| formula | symmetry | case | method | remark | result | observed |
|---|---|---|---|---|---|---|
| FeNi2 | I4/mmm | +2.4% biaxial strain in the (001) plane, other dimensions held | EAM (force field) | - | energy relative to the unstrained cell 19.10 meV/atom; mean in-plane stress, positive in tension 11.24 GPa | - |
| platinum sulfide PtS2 | - | 2D sheet | DFT (PBE) | - | ionization energy 6.34 eV | - |
| GeSi11 | Pmm2 | - | DFT (PBEsol) | - | longest distance from Ge to its first shell of neighbours 2.403 Å | - |
| α-Ti3AlC2 | - | +3% [0001] uniaxial strain, lateral dimensions fixed | DFT (PBEsol) | - | density of states within about 0.4 eV of the Fermi level 0.342 states/eV per atom; energy relative to the unstrained cell 10.04 meV/atom; uniaxial stress, positive in tension 8.508 GPa | - |
| Bi5SbTe9 | - | 2D sheet | r²SCAN+rVV10 | - | mean electron mass 0.11 m_e | - |
| Sr2CoMoO6 | Fm-3m | at 2 GPa | DFT (PBEsol) | - | density 5.995 g/cm³; mean distance to the nearest neighbour 2.087 Å | - |
| ZrS2 | - | sheet, +1% biaxial strain in its plane | DFT (PBEsol) | - | mean distance to the nearest neighbour 2.557 Å; height between the outermost atoms 2.865 Å; shortest distance from S to its first shell of neighbours 2.557 Å; longest distance from S to its first shell of neighbours 2.557 Å | - |
| orthorhombic Fe-Co-Pt-Ir compound Fe2CoPt2Ir3 | Pmm2 | -3% (010) biaxial strain, out-of-plane dimension fixed | DFT (PBEsol) | - | net moment 0.81 μB/atom | - |
| tetragonal Co-Pt-Ni compound Co3Pt2Ni3 | P4mm | - | DFT (PBEsol) | - | density 13.20 g/cm³; mean distance to the nearest neighbour 2.534 Å; lattice constant a 3.600 Å; lattice constant c 7.213 Å; mean distance from the Co site to its 12 nearest neighbours 2.541 Å | - |
| T′-Pr2CuO4 | I4/mmm | at 2.5 GPa | DFT (PBE) | - | density of states within about 0.2 eV of the Fermi level 1.708 states/eV per atom; spin polarisation near the Fermi level 95.50 %; largest spin moment on one atom 1.703 μB | Pr2CuO4 (I4/mmm) at ambient pressure: ordered moment 0.4 μB (for Cu, neutron diffraction) |
| rhombohedral Ir-Ni compound IrNi3 | R-3m | - | DFT (PBEsol) | doubtful: it includes the strain energy of another functional's geometry | energy of formation 0.10 eV/atom | - |
| TiVO4 | - | sheet | PW91 | - | net moment 0.17 μB/atom | - |
| orthorhombic iron nickel oxide Fe3NiO4 | Pmmm | (001) plane strained biaxially by +1% | DFT (PBEsol) | - | volume 9.5 Å³/atom | - |
| Cs2AgSbCl6 double perovskite | Fm-3m | - | PBE0@PBE | - | calculated band gap 2.98 eV | - |
| orthorhombic Fe2SeTe | C222 | - | DFT (PBEsol) | - | energy of formation 0.15 eV/atom | - |
| tetragonal titanium niobium oxide TiNbO4 | I-4m2 | uniaxial [110] strain of -1.6% | DFT (PBEsol) | - | net moment 0.09 μB/atom | - |
| 4H-SiC | P63mc | uniaxial [1-100] strain of +0.8% | Vashishta (force field) | - | lowest optical phonon at the zone centre (negative if imaginary) 181.7 cm⁻¹ | - |
| hexagonal Co6TiSiGe5 | P6mm | under 5 GPa | DFT (PBEsol) | - | volume 12.1 Å³/atom | - |
| Ca2ScTaO6 | P4/mmm | - | r²SCAN+D3(BJ) | without LO-TO splitting | top optical phonon 849 cm-1 | - |
| tetragonal strontium ruthenium iron oxide Sr2RuFeO6 | P4/mmm | - | DFT (PBEsol) | - | density of states within about 0.2 eV of the Fermi level 0.445 states/eV per atom; largest spin moment on one atom 2.804 μB | - |
| rhombohedral cadmium magnesium sulfide CdMgS2 | R3m | (0001) plane strained biaxially by +1.5% | PBE+D4 | - | calculated band gap 1.93 eV | - |
| Cd2ZnTe3 | Imm2 | -1% biaxial strain in the (010) plane | DFT (PBEsol) | - | hole mass (harmonic mean over directions) 0.159 m_e; energy relative to the unstrained cell 1.685 meV/atom; mean in-plane stress, positive in tension -0.742 GPa | - |
| Pb3Zr2Te7 | I4/mmm | - | PET-OMAD-S (machine-learned potential) | - | volume 32.5 Å³/atom | - |
| CaBaS2 | R-3m | - | DFT (PBE) | - | volume 28.2 Å³/atom | - |